DFT results

Measurements on OsB2 (orthorhombic, Pmmn) at ambient pressure find a band gap of 0 eV (metallic, no gap). We ran LDA on orthorhombic OsB2 (space group Pmmn) (at 4 GPa) and found that its calculated band gap is 0.0 eV.

As measured, Sn3N4 (γ, spinel, Fd-3m) has a band gap of 1.55 eV. We ran HSE on Sn3N4 (space group P31c) and found that its calculated band gap is 1.6 eV.

When the hafnium niobium titanium carbide HfNb2TiC4 (space group C2/m) ((100) in-plane biaxial strain of -0.5%) is calculated with LDA, the calculated band gap is 0.0 eV.

We ran GGA-PBE on the manganese nickel oxide Mn2NiO3 (space group P-3m1) (ε_[0001] = -2.4%, uniaxial) and found that its calculated band gap is 0.0 eV.

Experimentally, BC2N (phase not stated) has a band gap of 2.0 eV. We ran LDA on BC2N (space group P2221) and found that its calculated band gap is 2.1 eV.

When a sheet of BiSbSe3 is calculated with HSE06@PBE, the calculated band gap is 1.0 eV.

We ran PBE+U on VTaO4 (space group Cmc21) and found that its calculated band gap is 2.0 eV.

In experiments on La2Hf2O7 (Fd-3m), the band gap is 5.6 eV (film, photoconductivity). We ran GGA-PBE on pyrochlore LHO (space group Fd-3m) and found that its calculated band gap is 4.3 eV.

When In4P2AsSb (space group Pm) (ε_[001] = -0.75%, uniaxial) is calculated with LDA, the calculated band gap is 0.0 eV.

We ran GGA-PBE on the tantalum niobium titanium nitride TaNbTiN3 (space group P-62m) and found that its calculated band gap is 0.0 eV.

Experimentally, unstrained GaS (P63/mmc) has a band gap of 2.53 eV. We ran HSE06@PBE on 2H-gallium monosulfide (ε_biax = -2.25% in the (0001) plane, all other strains zero) and found that its calculated band gap is 2.3 eV.

When In2SeS (space group P-6m2) is calculated with HSE06@PBE, the calculated band gap is 1.1 eV.

When the lithium silver chloride Li2AgCl3 (space group Immm) (ε_biax = +2.4% in the (100) plane, all other strains zero) is calculated with HSE, the calculated band gap is 4.1 eV.

When a 2D sheet of strontium tin oxide SrSn3O4 is calculated with WC, the calculated band gap is 1.8 eV.

In the lab, unstrained Sb2Se3 (orthorhombic, Pnma) shows a band gap of 1.2 eV. When diantimony triselenide (space group Pnma) ((100) in-plane biaxial strain of +1%) is calculated with PBE+D3(BJ), the calculated band gap is 0.8 eV.

When Hf2N2O (space group I4/mmm) is calculated with HSE06@PBE, the calculated band gap is 3.1 eV.